Simulation summary

1. orthorhombic InAlPAs (Pmm2, no. 25): DFT (LDA) VRH shear modulus G 37.28 GPa, Hill Young's modulus E_H 95.56 GPa, Poisson's ratio ν_H in the Hill approximation 0.282, longitudinal acoustic velocity (polycrystalline average) 5.294 km s⁻¹, transverse elastic wave velocity in the polycrystal 2.918 km s⁻¹, Debye temperature Θ_D from the average sound velocity 338.1 K
2. Hf3ZrS5Se3 (Pm), sheet, 2 layers: rev-vdW-DF2 harmonic mean of the directional hole effective masses 0.204 m_0
3. rhombohedral CoFe (R-3m, no. 166), (11-20) face, film thickness 6.2 Å: DFT-PBE net spin moment 2.17 μ_B/atom
4. LiAg2 (P-3m1), Ga substituting for Li, 1 in 9: PBE+D4 (remark: doubtful: it includes the strain energy of another functional's geometry) substitutional energy -0.35 eV
5. tetrataenite (NiFe), (101) face, film thickness 12.3 Å: WC density of electronic states g(E) within roughly 0.2 eV on either side of the Fermi level 0.830 states/eV per atom, electron spin polarization in an energy window around E_F -54.57 %, maximum local spin moment 2.821 μB
6. trigonal ZnSiN2 (zinc silicon nitride) (P3m1, no. 156), silver dopant on a zinc site, Ag doping level: 25%: DFT-PBE (remark: doubtful) net spin magnetization integrated over the cell 0.999 μB, maximum local spin moment 0.281 μB
7. HfTiGe2 (Amm2), (010) surface, 7.6 Å film: DFT-PBE surface energy σ 1.58 J/m²
8. ilmenite lithium niobate, neutral niobium-site vacancy, 40 atoms/cell: DFT-PBE (remark: doubtful: the moment doesn't fit the electron count, so bands are partly filled on this k-mesh) net spin magnetization integrated over the cell 2.014 μB, maximum local spin moment 0.451 μB
9. In2NAs (P3m1): PET-OMat-S (machine-learned potential) cell volume per atom 22.3 A^3/atom
10. alpha-cristobalite silica (P4_12_12, no. 92), (001) face, film thickness 5.2 Å: HSEsol calculated minimum vertical band gap 5.173 eV; vs lab value: bulk SiO2 (P42/mnm): optical gap 8.75 eV (single crystal, 290 K, optical absorption threshold)
11. monoclinic MnFeV2O7 (C2, no. 5): r²SCAN+rVV10 maximum local spin moment 3.970 μB
12. MgZnSe2 (R3m), (11-20) surface, 4.0 Å film: DFT (LDA) E_vac − E_CBM 3.60 eV
13. Rb2SiF6 (Fm-3m), (110) surface, 6.1 Å film: DFT (r2SCAN) calculated electronic band gap 7.66 eV
14. HfSnGeSiO8 (P-1): DFT-PBE avg. distance from Hf to its 6 NNs 2.069 Å
15. orthorhombic NbPt2 (Immm, no. 71), (010) face, film thickness 9.9 Å: MACE-MPA-0 (machine-learned potential) surface energy σ 2.65 J/m²
16. monoclinic Fe5Co2 (C2/m, no. 12), (110) face, film thickness 3.8 Å: DFT-PBEsol net spin moment 2.51 μ_B/atom